First-principles data

With TASK, we obtain for orthorhombic zinc silicon nitride (+1.6% (010) biaxial strain) a calculated smallest direct gap of 4.651 eV.
Calculations on Sn5S3Se7 (space group P3m1) (+3% (0001) biaxial strain, out-of-plane dimension fixed) with HSE06@PBE yield a calculated smallest direct gap of 1.436 eV.
With hybrid DFT (HSE06), we obtain for HfZr3O8 (space group I-42m) a calculated smallest direct gap of 5.841 eV.
Calculations on BeO (space group F-43m) (+1.6% biaxial strain in the (111) plane) with DFT (PBEsol) yield a calculated smallest direct gap of 6.858 eV. Experimentally, unstrained BeO (P63mc) has a band gap of 10.5 eV.
With WC, we obtain for Al6P5As (space group P3m1) (+2% (0001) biaxial strain, out-of-plane dimension fixed) a calculated smallest direct gap of 2.072 eV.
With DFT (PBE), we obtain for In4AlSb5 (space group Imm2) ([100], [001] shear strain component = +2.25%) (remark: doubtful: the gap is so narrow that the bands may be crossed or inverted) a calculated smallest direct gap of 0.062 eV.
With DFT (LDA), we obtain for cubic perovskite lead metastannate a calculated smallest direct gap of 2.808 eV. Experimentally, PbSnO3 (Fd-3m) has a band gap of 2.8 eV (powder, UV-vis diffuse reflectance).
With DFT (PBEsol), we obtain for AlBiFe2O6 (space group R3) (with the lattice vectors of TiBiFe2O6) (remark: doubtful) a calculated smallest direct gap of 0.567 eV.
With DFT (r2SCAN), we obtain for CsYHgSe3 (space group Cmcm) (-1% biaxial strain in the (001) plane) a calculated smallest direct gap of 1.843 eV. In experiments on unstrained CsYHgSe3 (orthorhombic, Cmcm), the band gap is 2.54 eV (single crystal, (001) face, measured on (001) crystal face).
Calculations on Ca2H3PO6 (space group P-62m) (+3.6% uniaxial deformation along [0001]) with PBE0@PBE yield a calculated smallest direct gap of 4.258 eV.
With HSE06@PBE, we obtain for Li8HfO6 (space group R-3) (at 6 GPa) a calculated smallest direct gap of 7.736 eV.
With rSCAN, we obtain for Y2Zn3Sb4 (space group P-43m) (at 1 GPa) a calculated smallest direct gap of 1.447 eV.
Calculations on Zn2SSe (space group P3m1) (+1% (0001) biaxial strain) with HSE06@PBE yield a calculated smallest direct gap of 2.561 eV.
Calculations on stibiocolumbite (SbNbO4) (-1% (001) biaxial strain) with HSE06@PBE yield a calculated smallest direct gap of 4.080 eV. Experiment gives unstrained SbNbO4 (Pna21) a band gap of 3.1 eV (powder, diffuse reflectance).
Calculations on ScGaB2N4 (space group Amm2) (+1% uniaxial strain along [010], other dimensions held) with WC yield a calculated smallest direct gap of 1.916 eV.
Calculations on AlB3N4 (space group P-6m2) (under 1.5 GPa pressure) with GW (G0W0 from PBE) yield a calculated smallest direct gap of 3.948 eV.
With LDA+U, we obtain for Pb3TiO5 (space group I4/mcm) (on the lattice of Ba3TiO5) a calculated smallest direct gap of 1.680 eV.
With DFT (PBE), we obtain for ZnSc2Se4 spinel (remark: doubtful: the gap is so narrow that the bands may be crossed or inverted) a calculated smallest direct gap of 0.059 eV. When it is measured, the band gap is 1.35 eV (powder, diffuse reflectance).
With HSE06@PBE, we obtain for HfZr3Se8 (space group P1) a calculated smallest direct gap of 1.650 eV.
With DFT (PBE), we obtain for MgCd2O3 (space group Cmc21) a calculated smallest direct gap of 0.588 eV.
Calculations on Mg2AsBr (space group R-3m) (+0.5% (10-10) biaxial strain) with DFT (LDA) (remark: doubtful) yield a calculated smallest direct gap of 0.550 eV.
Calculations on cubic BZO (+0.75% uniaxial deformation along [001]) with GW (G0W0 from PBEsol) yield a calculated smallest direct gap of 4.952 eV. Experiment gives unstrained BaZrO3 (cubic perovskite, Pm-3m) a smallest direct gap of 5.3 eV (Gamma-Gamma).
Calculations on CdI2-type hafnium disulphide (-2% (0001) biaxial strain) with HSE06@PBE yield a calculated smallest direct gap of 2.669 eV.
With DFT (PBE), we obtain for ScLiF4 (space group R-3m) a calculated smallest direct gap of 5.886 eV.
Calculations on wurtzite indium(III) phosphide (space group P63mc) with DFT (PBE) yield a calculated smallest direct gap of 0.645 eV. When InP (P63mc) is measured, the band gap is 1.42 eV (nanostructure, 300 K, photoluminescence).
With GW (G0W0 from PBE), we obtain for InGaN2 (space group P3m1) (+1% (0001) biaxial strain) a calculated smallest direct gap of 0.500 eV. Measurements on In0.5Ga0.5N (alloy, wurtzite, P63mc) find a band gap of 1.75 eV (film, 295 K, optical absorption).
Calculations on wurtzite zinc sulphide (space group P63mc) with PBEsol0 yield a calculated smallest direct gap of 3.778 eV. In experiments on it, the band gap is 3.91 eV (2H, 2 K, gap at Gamma).
With PBEsol0, we obtain for wurtzite copper iodide (space group P63mc) (+1% uniaxial deformation along [0001]) a calculated smallest direct gap of 2.432 eV. As measured, unstrained CuI (F-43m) has a band gap of 3.1 eV (approximate value).
Calculations on In2AlB3N6 (space group P-6) with hybrid DFT (HSE06) yield a calculated smallest direct gap of 3.182 eV.
Calculations on stannite-type silver zinc tin sulfide ([110], [001] shear strain component = +3.6%) with hybrid DFT (HSE06) yield a calculated smallest direct gap of 1.200 eV.
Calculations on zinc-blende GaAs (space group F-43m) with SCAN yield a calculated smallest direct gap of 0.670 eV. Experimentally, GaAs (F-43m) has a band gap of 1.43 eV (sphalerite, at Γ).
Calculations on a sheet of BiSb3Se6 with HSE06@PBE yield a calculated smallest direct gap of 1.348 eV.